First-principles data

According to r2SCAN meta-GGA, Ba4InSbO8 in Cmmm has a bulk modulus of 105 GPa. According to r²SCAN+rVV10, LiBe2GaSe4 in I-42m has a formation energy of -1.0 eV atom⁻¹. According to r2SCAN meta-GGA, the (112) face of BaRhCd in Pnma (remark: perhaps lowered by a distortion) has a surface formation energy of 0.6 J/m^2. According to r2SCAN meta-GGA, the (011) surface of Sc6Pd5 in Immm has a WF of 3.2 eV. According to r²SCANh, of the electrons alone, at long wavelengths, Mg30CdZnO32 in P4/mmm has a birefringence of 0.000 and a refractive index of 1.739. At the r²SCAN+rVV10 level, the (31-2) face of La5N4Cl in C2/m shows a WF of 1.9 eV. At the Boltzmann equation in the hybrid HSE06 level, Ca4MnO5 in C2/m (temperature: 300) (remark: without scattering by spins) shows an orientationally averaged κph at T = 300 K from the BTE with HSE06 force constants of 4.56 W m-1 K-1, a smallest eigenvalue of the HSE06 κl tensor at 300 K of 3.70 W m-1 K-1 and a lattice thermal conductivity anisotropy κ_max/κ_min at 300 K (HSE06) of 1.52. At the r2SCAN meta-GGA level, Zn2TiON2 in Cmc2_1 shows a shear modulus G of 51 GPa and a Young's modulus of 135 GPa. In experiments on FeTiO3 (R-3), the volume is 10.53 Å³/atom (diffraction). At the r²SCAN+U level, FeTiO3 in Cc shows a volume of 11 A^3/atom. At the r2SCAN meta-GGA level, Sc4In3Al in P4/mmm (wavelength: 1064, thickness: 10) shows a CIELAB b* of 1, a CIELAB chroma C*ab of 1, a solar-weighted absorptance of a planar surface of 47 %, a luminous transmittance in daylight (10 nm film) of 26 %, a hyperbolic bandwidth of 0.00 eV and an absolute reflectance anisotropy between polarizations at 1064 nm of 7 points. At the r2SCAN meta-GGA level, the (210) face of ZrCoSi in Pnma shows a WF of 4.2 eV. At the r2SCAN meta-GGA level, Ta2SbO6F in Imma shows a formation energy of -2.6 eV atom⁻¹.